Calculated properties

- OsBiSr2O6 (No. 12): r2SCAN magnetic moment 0.00 μB/atom
- Pd13Fe3 (No. 38): r2SCAN G-modulus 61 GPa, elastic modulus (E) 164 GPa
- Ba2BiNbO6 (R-3): G0W0 with spin-orbit coupling calculated bandgap 3.06 eV [measured: Ba2BiNbO6 (double perovskite, R-3): band gap 2.8 eV (film, 300 K, UV-vis-NIR absorption)]
- rock-salt ThN, (100)-oriented surface: r2SCAN surface energy 1.25 J/m2
- ScLa3O6 (No. 148): HSE06 modulus of elasticity (HSE06) 130 GPa, elastic shear modulus μ at the HSE06 level 49 GPa, incompressibility 131.5 GPa
- V2NiTe2O10 (No. 2): r2SCAN+U bulk modulus B 68 GPa
- Zr2Sr3O7 (No. 139): r2SCAN magnetic moment 0.00 μB/atom
- VAlCa2O5 (No. 46): r2SCAN magnetic moment 0.00 μB/atom
- Sc12Co6Te (Im-3): r2SCAN calculated density 4.65 g/cm3, energy above the lowest-energy combination of other phases 53 meV atom⁻¹, energy of cohesion 4.44 eV per atom, D(EF) 0.58 per eV per atom
- Mo4Bi2SrO16 (No. 15): r2SCAN+rVV10 calculated density 6.09 g/cm3, energy above the lowest-energy combination of other phases 2 meV atom⁻¹, energy of cohesion 5.50 eV per atom
- MnZnS2 (No. 156): HSE06 calculated direct gap Eg^dir 3.32 eV
- Ag2Sc (No. 139): r2SCAN magnetic moment 0.00 μB/atom